r2SCAN+rVV10 gives K2NaAgAl4S8 (P-1) a shear modulus of 14 GPa and a Young's modulus (Y) of 37 GPa. DFT (r2SCAN) predicts that Zn2SnGeN4 (Pc) has a clamped-ion permittivity ε_∞ computed with the r2SCAN functional of 6.16. DFT (r2SCAN) predicts that Ti2FeNiAs2 (titanium iron nickel arsenide) (I-42d) has a volumetric mass density of 6.85 g cm⁻³, an E_hull (compound itself excluded from the hull) of 1 meV per atom and a cohesive energy (E_coh) of 4.83 eV per atom. DFT (PBEsol) predicts that CsPt2SnGe (cesium platinum tin germanide) (I4mm) has a shear modulus of 25 GPa and a Young's modulus (Y) of 62 GPa. DFT (r2SCAN) predicts that CaScAsSe (R3m) (temperature: 300) has a lattice thermal conductivity along the most conductive direction at 300 K (BTE, r2SCAN) of 9.14 W/mK, an isotropic average of the lattice thermal conductivity tensor at 300 K without isotopic disorder (phonon Boltzmann equation, r2SCAN meta-GGA) of 9.06 W/mK, a fractional four-phonon contribution to the inverse lifetime of heat-carrying phonons at 300 K from Boltzmann transport theory at the r2SCAN level of 8.8 %, a phonon mean free path at 50% cumulative lattice thermal conductivity at 300 K (BTE, r2SCAN) of 23.8 nm, a lattice thermal conductivity κ_a at 300 K from r2SCAN BTE calculations of 9.14 W/mK and a κ_lat,b (300 K, BTE, r2SCAN) of 9.14 W/mK. Boltzmann equation in PET-MAD, on a structure that the potential relaxed and DFT didn't gives GaAlP2 (gallium aluminum phosphide) (P-4m2) (temperature: 300, grain: 20) a relative coherence contribution to the lattice thermal conductivity at 300 K (BTE, machine-learned potential) of 0.10 %, a fractional four-phonon scattering rate Γ_4/Γ_tot of heat-carrying phonons at 300 K from the Boltzmann transport equation (BTE) using an ML interatomic potential of 7.2 %, a MFP below which phonons contribute 50% of κ_lat at 300 K (ML potential, BTE) of 239.0 nm, a κ_ph(300 K) along a from Boltzmann transport with a machine-learned force field of 53.16 W/mK, a phononic thermal conductivity κ_ph parallel to the crystallographic b axis at 300 K from the BTE with a machine learning potential (MLP) of 53.16 W/mK and a c-axis lattice thermal conductivity at 300 K from the Boltzmann transport equation with a machine-learned potential of 37.99 W/mK. Boltzmann equation in r2SCAN+U predicts that 2H-YCuO2 (P63/mmc) (temperature: 300) has an orientation-averaged phonon thermal conductivity at T = 300 K from r²SCAN+U Boltzmann transport calculations of 23.13 W/mK, a lattice thermal conductivity along the least conductive direction at 300 K (r2SCAN+U) of 19.9 W/mK, a ratio of maximum to minimum directional lattice thermal conductivity at 300 K from the Boltzmann transport equation with r2SCAN+U of 1.49, a mean relative phonon linewidth at 300 K (BTE, r2SCAN+U) of 1.55 % and a proportion of κ_lat due to intermode phonon tunnelling at 300 K (Boltzmann transport, r²SCAN+U) of 0.67 %. r2SCAN+rVV10 gives the (001) surface of CsInSb4 (C2) (remark: may be polar) a γ_surf of 0.5 J/m^2. DFT (PBEsol) predicts that the (111) surface of Rh2Te (rhodium telluride) (Fm-3m) has a γ_surf of 1.0 J/m^2. DFT (r2SCAN) predicts that MoO3 (Ama2) has a volumetric mass density of 3.77 g cm⁻³, an E_hull (compound itself excluded from the hull) of 67 meV per atom and a cohesive energy (E_coh) of 5.54 eV per atom. Experimentally, MoO3 (orthorhombic, Pnma) has a density of 4.69 g/cm³ and a cohesive energy of 2136 kJ/mol, or 5.535 eV per atom (atomization energy at 0 K). HSE06 with spin-orbit coupling where it matters, averaged at 300 K, over all directions predicts that ZnAlAsSe (Pmm2) has a ⟨m_h*⟩ (HSE06) of 0.38 mₑ. DFT (r2SCAN) predicts that TiMoC2 (titanium molybdenum carbide) (I4_1/amd) has a volumetric mass density of 6.86 g cm⁻³, a cohesive energy (E_coh) of 6.89 eV per atom and a total DOS at the Fermi energy of 0.46 per eV per atom. r2SCAN with the gap of HSE06, with independent particles gives BaPbTi2O6 (barium lead titanium oxide) (R3m) a n_max at 532 nm of 2.50. DFT (r2SCAN) gives the (01-12) surface of Ba4AgHgGeSb (R3m) a γ_surf of 0.5 J/m^2. DFT (r2SCAN) gives KAuGe (potassium gold germanide) (P2_13) a net magnetization of 0.0 μ_B/atom. DFT (r2SCAN) gives HfP2O7 (P2_1) a shear modulus of 37 GPa and a Young's modulus (Y) of 94 GPa. hybrid DFT (HSE06) predicts that wurtzite-kesterite Cu2ZnSiS4 has a volume per atom of 18 Å³/atom. As measured, Cu2ZnSiS4 (Pmn21) has a volume of 18.26 Å³/atom (296 K, diffraction). r2SCAN+rVV10 predicts that Ga5Si2As5Te4 (C222) has a volume per atom of 26 Å³/atom. DFT (r2SCAN) gives chalcopyrite MgGeAs2 (carriers: electrons, per-atom: 0.05) a r2SCAN superconducting transition temperature at a doping of 0.05 electrons per atom of 8.7 K, a r2SCAN-based critical temperature for superconductivity in anisotropic theory under n-type doping of 0.05 electrons per atom of 9.1 K, a r2SCAN λ_ep at 0.05 e⁻/atom doping of 1.06 and a logarithmic moment ω_log of the r2SCAN Eliashberg spectral function at a doping level of 0.05 e⁻/atom of 9.9 meV. DFT (r2SCAN) gives Y2Zr2O7 (Fd-3m) an effective hole mass m_h* along the direction of largest mass of 1.53 mₑ, a vertical energy spacing from the valence band edge to the next band below of 0.00 eV, a closest approach in energy of the top valence band to the next lower band around the VBM of 0.00 eV and a magnitude of the exchange splitting of the valence band edge of 0.00 eV. r2SCAN+U predicts that TiOS (P2_13) has an E_f of -2.2 eV per atom. the Boltzmann equation for a metal (on r2SCAN's electron-phonon coupling, with PBEsol's spin-orbit correction) predicts that intermetallic TaVWRe (F-43m) (spin-orbit: if heavy) has a resistivity due to electron-phonon scattering at 300 K of 6.06 μΩ cm, a phonon-limited resistivity at 300 K along the most conductive direction (r2SCAN, with any spin-orbit correction) of 6.06 μΩ cm, a resistivity along the most resistive direction divided by that along the least resistive (r²SCAN, any spin-orbit correction included) of 1.00, a r2SCAN electron mean free path at 300 K, including any spin-orbit correction of 18.7 nm, an electron transport relaxation time τ_tr at 300 K (Drude model, r2SCAN, incl. any SOC correction) of 20.9 fs and a r2SCAN square-wire resistivity ρ (w = 8 nm, T = 300 K, any SOC correction included) of 21.3 μΩ cm. DD-r2SCANH with spin-orbit coupling predicts that LaBe2B2O6F (Pmn2_1) has a calculated electronic band gap of 8.8 eV. r2SCAN+rVV10 predicts that BeSnSb2 (beryllium tin antimonide) (I-42d) has a net magnetization of 0.0 μ_B/atom. DFT (r2SCAN) gives In4Ge(PF6)4BrF (P1) a bulk modulus of 10 GPa. r2SCAN, at 300 K with vibrations gives BeGa2O4 (I-42d) a r2SCAN volume at 300 K including vibrational effects of 10.13 Å³/atom. r2SCAN+D4 gives ThTe5 (thorium telluride) (Cmcm) a volume per atom of 39 Å³/atom. DFT (r2SCAN) gives the (10-17) surface of NaInS2 (sodium indium sulfide) (R-3m) a γ_surf of 0.4 J/m^2. HSE06+D3 predicts that Ga2SiTe (I-42d) has a calculated smallest valence-to-conduction band separation at the same k-point of 1.52 eV, a calculated band gap including spin-orbit coupling of 1.22 eV, a volumetric mass density of 4.92 g cm⁻³ and an E_hull (compound itself excluded from the hull) of 37 meV per atom. hybrid DFT (HSE06) gives Mg3SbAs (P3m1) a calculated smallest valence-to-conduction band separation at the same k-point of 1.17 eV. r2SCAN+rVV10 predicts that Hg2Zn3Se5 (mercury zinc selenide) (C2) has a shear modulus of 22 GPa and a Young's modulus (Y) of 58 GPa. r2SCAN+rVV10 gives Sc2SnTe (scandium tin telluride) (P6_3/mmc) a volumetric mass density of 5.47 g cm⁻³, a cohesive energy (E_coh) of 4.65 eV per atom and a total DOS at the Fermi energy of 0.218 per eV per atom.